* Y₃NiAl₃Ge₂ (yttrium nickel aluminum germanide) (#189): PBEsol ΔH_f -0.80 eV per atom
* MgCdZn₄Te₆ (magnesium cadmium zinc telluride) (#156): PET-OMAD-S (machine-learned potential) elastic stiffness c44 15.63 GPa, Poisson's ratio (Voigt–Reuss–Hill average) 0.315, longitudinal wave speed c_L in a polycrystal 3.568 km s⁻¹, transverse acoustic velocity v_T in polycrystalline form 1.854 km s⁻¹, Debye temperature from elastic wave velocities 199.1 K
* C₂₈H₁₂F₄N₄O₂S₂ (#2), at 4 gigapascals: HSE06+D3 V/N 9.5 Å^3/atom [experiment: C28H12F4N4O2S2 (P-1) at ambient pressure: volume 11.58 Å³/atom (298 K, diffraction)]
* U-Sn compound USn (#166), uniaxial strain ε = +2.4% along [0001]: PBEsol V/N 23.0 Å^3/atom
* lanthanum yttrium oxide (#156): r2SCAN V/N 15.0 Å^3/atom
* Ag-Cu compound Ag₅Cu₃ (#10), +1.6% biaxial strain parallel to (001): EAM (force field) energy relative to the unstrained structure 2.662 meV per atom, mean in-plane stress (negative in compression) 1.639 GPa
* Sn2Si5C (I-4), +3.6% biaxial strain in the (001) plane, other dimensions held: vdW-DF-cx energy relative to the unstrained structure 30.28 meV per atom, mean in-plane stress (negative in compression) 6.061 GPa
* HgPb4SSe4 (R3m): PET-MAD-S 1.6 (machine-learned potential) (remark: without LO-TO splitting) highest optical phonon frequency at Γ 237 cm^-1
* cinnabar (mercuric sulfide) (#154), sheared by +4.5% between the [11̄00] and [112̄0] axes: vdW-DF direction-averaged hole mass m_h (harmonic mean) 0.975 m₀, energy relative to the unstrained structure 2.547 meV per atom, shear stress σ_s 0.762 GPa
* Ta-Cr compound TaCr₈ (#139): TM DOS within ~0.2 eV of E_F 0.601 states/eV per atom
* Nb5WMo4 (P4/mmm): HSE06 elastic stiffness c33 414.4 GPa, elastic stiffness c44 49.77 GPa, Poisson's ratio (Voigt–Reuss–Hill average) 0.360, longitudinal wave speed c_L in a polycrystal 5.709 km s⁻¹, transverse acoustic velocity v_T in polycrystalline form 2.669 km s⁻¹, Debye temperature from elastic wave velocities 351.5 K
* Sr2ZrRuO6 (Fm-3m): PBEsol DOS within ~0.2 eV of E_F 0.260 states/eV per atom, spin polarization near E_F -80.64 %, VRH shear modulus G 88.51 GPa, aggregate Young's modulus Y (VRH) 228.4 GPa, elastic stiffness c11 370.7 GPa, elastic stiffness c12 86.58 GPa
* PtPdSi2 (P4/mmm): PBEsol ρ_calc 10.62 g/cc, mean distance to the closest neighbouring atom 2.629 Å, cell parameter a 4.261 Å, c 3.082 Å, shortest Pt nearest-neighbor distance 2.629 Å
* AuSbS₂ (#62), at 3 gigapascals: GW (G₀W₀@PBEsol) computed energy band gap 1.22 eV
* Sc₂Ru₆B (scandium ruthenium boride) (#225): PET-MAD-S 1.6 (machine-learned potential) V/N 14.2 Å^3/atom
* SnAg₂SbBi₂ (#8): HSE06 computed energy band gap 0.00 eV
* C₉H₅N (#2), (001) plane strained biaxially by +1.5%, remaining dimensions unchanged: r2SCAN+D3(BJ) m_e* 2.19 m₀
* Ru-Mo-Ni-Al compound Ru₂MoNiAl₄ (#99): PBEsol DOS within ~0.2 eV of E_F 0.684 states/eV per atom, VRH shear modulus G 87.81 GPa, aggregate Young's modulus Y (VRH) 229.1 GPa, elastic stiffness c11 267.8 GPa, elastic stiffness c12 174.9 GPa, elastic stiffness c13 149.3 GPa
* NbVSSe₃ (#156): TM net magnetic moment μ 0.14 μB per atom
* Pb₄Al₆O₁₂Te (#217): rMS-RPBEl (remark: doubtful) direction-averaged hole mass m_h (harmonic mean) 2.332 m₀
* alpha-quartz SiO2 (P3221), +3% shear strain between [0001] and [11-20]: BKS (force field) energy relative to the unstrained structure 1.792 meV per atom, shear stress σ_s 1.509 GPa
* Pd6NiBi (P4/mmm), +1% uniaxial strain along [001]: LDA energy relative to the unstrained structure 0.319 meV per atom, applied uniaxial stress (σ > 0 for tension) 0.547 GPa
* Rh-Ni compound Rh₂Ni₇ (#69): AM05 DOS within ~0.2 eV of E_F 1.490 states/eV per atom, spin polarization near E_F -54.14 %, largest local spin magnetic moment μ_spin 0.720 μ_B
* Rb₂SiH₆ (#225): DD-r2SCANH computed minimum direct band gap 5.031 eV